Simulation summary

When Ba2TiO3 (Immm, #71) (double counting: fixed, kelvin: 600) is calculated with PBEsol+DMFT at 600 K with a fixed double counting, the magnetic ions' share of the states at the poorer edge of the gap by DMFT, taken as 0 if there is no gap or a wide band sets it is 0.0 %.
We ran r2SCAN on LiSr4HgTlF (P4/nmm, #129) (spin-unpolarized) and found that its volume is 32.4 Å³ per atom.
When MnMo2O7 (Pnnm, #58) is calculated with r²SCAN+U, the density is 2.92 g/cm³ and the energy above competing phases is 37 meV/atom.
When tristrontium tetraphosphate (P1, #1) is calculated with DD-r²SCANH with spin-orbit coupling, the excess of the least direct gap over the band gap by DD-r2SCANH is 0.02 eV.
We ran r2SCAN on TmTaIr6 (P4/mmm, #123) (remark: 4f moments left out) and found that its net magnetic moment is 0.00 μB per atom.
When CsNaP2S6 (C2, #5) is calculated with r²SCAN+rVV10, the density is 2.58 g/cm³, the energy above competing phases is 3 meV/atom and the cohesive energy is 3.51 eV/atom.
We ran BEEF-vdW against the same mixture on Ta2TcN2 (I4/mmm, #139) (compare: mixture) and found that its energy in BEEF-vdW above the mixture of its competing phases is 2 meV per atom.
Experimentally, TlCuS2 (I-42d) has a formation enthalpy of -98.61 kJ/mol, or -0.2555 eV/atom (298 K, EMF with liquid electrolyte). We ran r2SCAN on chalcopyrite TlCuS2 and found that its formation energy is -0.32 eV per atom.
We ran HSEsol on Li4GeSe4 (I-42m, #121) and found that its calculated band gap is 3.32 eV.
We ran r²SCAN+U on Ti2I3Cl3 (Cm, #8) (remark: the magnetic order is undecided) and found that its net magnetic moment is 0.25 μB per atom.
When AgAuHgP2 (Cmcm) is calculated with r²SCAN with spin-orbit coupling, the spin splitting at the valence edge in r2SCAN is 0.000 meV, the Rashba coefficient of the valence edge in r2SCAN is 0.00 eV Å, the spin splitting at the conduction edge in r2SCAN is 0.000 meV, the Rashba coefficient of the conduction edge in r2SCAN is 0.00 eV Å and the valley splitting of the valence edge in r2SCAN is 0.000 meV.
We ran HSEsol on BaCd2P2 (I4/mmm, #139) and found that its net magnetic moment is 0.00 μB per atom.
When Cs6TlTe2 (Immm, #71) is calculated with PBE, the formation energy is -0.66 eV per atom.
When Ca5La2N10 (C2/m, #12) is calculated with r2SCAN, the calculated band gap is 0.00 eV.
When Sr2CrTaO6 (Fm-3m, #225) is calculated with r2SCAN, the volume is 12.3 Å³ per atom.
When LiMgH3 (R3c) is calculated with DD-RSH-CAM, the calculated excess of the least direct gap over the band gap by DD-RSH-CAM is 0.32 eV.
We ran an optimally tuned hybrid with spin-orbit coupling on Ac2TeSeF2 (P4/nmm) and found that its calculated band gap is 1.81 eV.
When Ba2TaMoO6 (P6_3/mmc, #194) is calculated with r2SCAN, the density is 7.68 g/cm³ and the cohesive energy is 6.44 eV/atom.
We ran r2SCAN on CeOs2 (Fd-3m, #227) and found that its net magnetic moment is 0.00 μB per atom.
When Fe3TiO6 (R3) is calculated with HSE06, the band gap by HSE06 is 1.18 eV.
When CsRuO3 (P-6m2, #187) is calculated with r²SCAN+rVV10, the density is 5.39 g/cm³, the energy above competing phases is 1 meV/atom and the cohesive energy is 4.65 eV/atom.
We ran r2SCAN on Sr2(SO4)F2 (C2/c, #15) and found that its net magnetic moment is 0.00 μB per atom.
We ran r2SCAN on UAu4Al4 (I4/mmm) and found that its volume is 18.6 Å³ per atom.
We ran r2SCAN on Li2AuIn (F-43m, #216) and found that its density is 7.96 g/cm³, its energy above competing phases is -38 meV/atom, its cohesive energy is 2.77 eV/atom and its states at Fermi level is 0.29 per eV per atom.